Calculated properties

- trigonal WMoSe₂Te₂ [P3m1, no. 156], +2.25% biaxial strain in the (0001) plane: GGA-PBEsol computed widest DOS gap near the Fermi level E_F 0.645 eV, computed HOMO-LUMO energy gap ΔE_HL 0.645 eV
- Hg3SeTe2 [P3m1], (11-20) surface, 9.1 Å film: GGA-PBE computed VBM–CBM gap 0.69 eV
- rhombohedral Zn₅S₃Se₂ [R3m, no. 160], Ga-for-Zn substitution (GaZn) (site 2 of 5), 6.67% Ga doping: DFT-LDA computed widest DOS gap near the Fermi level E_F 1.059 eV, computed HOMO-LUMO energy gap ΔE_HL 0.000 eV
- monoclinic Sn₄S₅Te₃ [Cm, no. 8]: GGA-PBE density of states N(E) averaged over approximately E_F ± 0.4 eV 0.247 states/eV per atom
- tetragonal dinickel boride (Ni₂B) [I4/mcm, no. 140]: vdW-DF2 density of states N(E) averaged over approximately E_F ± 0.2 eV 0.609 states/eV per atom
- orthorhombic Zr₃SiO₈ [Cmmm, no. 65], Nb-for-Zr substitution (NbZr) (site 2 of 2), site fraction 1/6: optB88-vdW net μ_spin per cell 1 μ_B, largest local spin magnetic moment μ_spin 0.755 μ_B
- monoclinic Mo₂SeS₃ [Cm, no. 8], sheet, 1-layer slab: r2SCAN+rVV10 computed smallest valence-to-conduction band gap at the same k-point 1.816 eV
- monoclinic Ta₂AsP [Pc, no. 7]: GGA-PBEsol energy relative to the composition-weighted average of TaAs and TaP in their I41md forms 18.45 meV/atom
- rhombohedral HfSiC₂ [R3m, no. 160], (11-20) surface plane, 5.0 Å thick film: PET-MAD-S 1.6 (machine-learned potential) surface formation energy 1.87 J m-2
- Heusler Ni₂MnSn, (110) surface plane, 8.4 Å thick film: GGA-PBEsol density of states N(E) averaged over approximately E_F ± 0.2 eV 0.635 states/eV per atom, spin polarisation near the Fermi level -29.29 %, largest local spin magnetic moment μ_spin 3.794 μ_B
- GeBiSbTe4 [R3m], neutral Sb-on-Bi antisite, 28-atom cell, from the pure elements: DFT-LDA (remark: doubtful: it includes the strain energy of another functional's geometry) energy of formation 0.27 eV
- trigonal InGaNAs [P3m1, no. 156], (11-20) surface plane, 5.6 Å thick film: GGA-PBE CBM depth below vacuum 4.56 eV
- orthorhombic In₃Ga₅As₈ [Amm2, no. 38], neutral Ga vacancy (VGa) (site 3 of 3), 32-atom supercell, referenced to the pure elements: DFT-LDA energy of formation 3.19 eV
- rhombohedral NaLiNb₂O₆ [R3, no. 146]: GGA-PBE volume 11.8 Å³ per atom
- FeAl [Pm-3m]: PW91 density of states N(E) averaged over approximately E_F ± 0.2 eV 1.065 states/eV per atom, average Fermi velocity 3.232 10⁵ m/s, spin polarisation near the Fermi level -73.02 %, largest local spin magnetic moment μ_spin 0.705 μ_B; vs measured: ordered moment 0 μB (for Fe)
- diamond cubic elemental silicon [Fd-3m, no. 227], (111) surface plane, 15.8 Å film with H-terminated surfaces: RPBE surface energy γ relative to the bulk crystal and gas-phase H₂ 0.027 J m-2